Simulation summary

## RbH (rubidium hydride) in P63/mmc, No. 194
AM05 results
remark: without LO-TO splitting
maximum zone-center phonon frequency (no LO-TO splitting): 736 cm-1

## wurtzite InAs in P63mc, No. 186
PET-MAD-S 1.6+D3(BJ) (machine-learned potential) results
remark: without LO-TO splitting
maximum zone-center phonon frequency (no LO-TO splitting): 214 cm-1
measured: InAs (P63mc): highest zone-centre phonon = 217.2 cm⁻¹ (nanostructure, 78 K, Raman scattering)

## NiAuAl2 intermetallic in P3m1, No. 156
EAM (force field) results
remark: doubtful: it relaxed to a cell whose proportions differ from the given one's by over 8%; without LO-TO splitting
maximum zone-center phonon frequency (no LO-TO splitting): 263 cm-1

## D022 NbPd3 in I4/mmm, No. 139, -1.5% biaxial (110) strain at constant perpendicular cell length
PBEsol results
remark: without LO-TO splitting
maximum zone-center phonon frequency (no LO-TO splitting): 232 cm-1

## Cs3HF2 in P-3m1
PET-MAD-S 1.6 (machine-learned potential) results
remark: without LO-TO splitting
maximum zone-center phonon frequency (no LO-TO splitting): 687 cm-1

## ScAgCd2 intermetallic in Fm-3m, No. 225
HSEsol results
remark: without LO-TO splitting
maximum zone-center phonon frequency (no LO-TO splitting): 219 cm-1

## BaNiSn3 intermetallic in I4mm, No. 107, (001) plane strained biaxially by +2%
HSE06 results
remark: without LO-TO splitting
maximum zone-center phonon frequency (no LO-TO splitting): 183 cm-1

## TiV2Ga3 in Cmmm, +2.4% uniaxial strain along [010]
r²SCAN results
remark: without LO-TO splitting
maximum zone-center phonon frequency (no LO-TO splitting): 320 cm-1

## Pt3MgO6 (platinum magnesium oxide) in Cmmm, No. 65
PBEsol results
remark: without LO-TO splitting
maximum zone-center phonon frequency (no LO-TO splitting): 727 cm-1

## Sr3PdAs4 (strontium palladium arsenide) in Immm, No. 71, +2.4% biaxial (001) strain at constant perpendicular cell length
MACE-MPA-0 (machine-learned potential) results
remark: without LO-TO splitting
maximum zone-center phonon frequency (no LO-TO splitting): 190 cm-1

## LiAuH2 (lithium gold hydride) in R-3m, No. 166, -3% [11-20] uniaxial strain
MACE-MPA-0 (machine-learned potential) results
remark: without LO-TO splitting
maximum zone-center phonon frequency (no LO-TO splitting): 1967 cm-1

## MgYPdRh intermetallic in F-43m, No. 216
r²SCAN results
remark: without LO-TO splitting
maximum zone-center phonon frequency (no LO-TO splitting): 249 cm-1